tetragonal CuN$_{2}$RbSc [P$\bar{4}$m2] was studied in MACE-MPA-0 (machine-learned potential), where its incompressibility equals 54 GPa.

Within HSE06@PBE, orthorhombic ordered Mg$_{0.25}$Zn$_{0.75}$O [Amm2] (uniaxially strained by -2.4% along [010]) is found to have a computed smallest valence-to-conduction band gap at the same k-point of 2.980 eV. As measured, Mg0.25Zn0.75O (alloy, wurtzite, P63mc) has a band gap of 3.8 eV (film, 300 K, optical absorption).

Within LDA, a sheet of CdZnBr4 is found to have a computed band-gap energy of 3.40 eV.

cubic AgS [F$\bar{4}$3m] was studied in PET-MAD-S 1.6 (machine-learned potential) (remark: without LO-TO splitting), where its top zone-centre optical mode equals 217 cm-1.

Within LDA, rhombohedral ordered In$_{0.8}$Ga$_{0.2}$Sb [R3m] (remark: doubtful) is found to have a density of electronic states g(E) within roughly 0.2 eV on either side of the Fermi level of 0.025 states/eV per atom.

fluorite-type platinum dialuminide was studied in GGA-PBE, where its E$_{f}$ equals -0.90 eV atom⁻¹. Measurements on it find a formation enthalpy of -252 kJ/mol, or -0.8706 eV/atom (quoted from the de Boer and Pretorius compilations).

Within GGA-PBEsol, AgInCuSn [Pmn21] (+2.4% shear strain between [100] and [010]) is found to have a mean distance to the closest neighbouring atom of 2.690 Å, a d$_{min}$(Sn–first shell) of 2.712 Å and a d$_{max}$ from Sn to its first coordination shell of 3.354 Å.

beta-silicon nitride [P6$_{3}$/m] (P63/m starting geometry) was studied in r²SCAN+rVV10 (remark: doubtful: it includes the strain energy of another functional's geometry), where its E$_{f}$ equals -1.39 eV atom⁻¹. Measurements on it find a formation enthalpy of -828 kJ/mol, or -1.226 eV/atom (powder, 298.15 K, fluorine combustion calorimetry).

polar orthorhombic hafnium oxide [Pca2$_{1}$] (uniaxially strained by +2% along [100]) was studied in GW (G0W0 from PBE), where its computed band-gap energy equals 6.04 eV. Experiment gives unstrained HfO2 (phase not stated) a band gap of 5.8 eV (approximate).

Within GGA-PBEsol, triclinic ordered Cd$_{0.25}$Zn$_{0.75}$O [P1] is found to have a lattice parameter a of 3.309 Å, a cell parameter along the b axis of 5.766 Å, a unit cell dimension c of 6.316 Å, a ρ$_{calc}$ of 6.010 g/cm3 and a mean distance to the closest neighbouring atom of 1.996 Å.

Within GGA-PBE, rhombohedral AlInO$_{3}$ [R3c] (remark: doubtful: it includes the strain energy of another functional's geometry) is found to have an E$_{f}$ of -2.19 eV atom⁻¹.

Within GGA-PBEsol, BaSrHf2O6 [Pm] (on the lattice of BaSrTi2O6) is found to have a computed smallest valence-to-conduction band gap at the same k-point of 3.862 eV.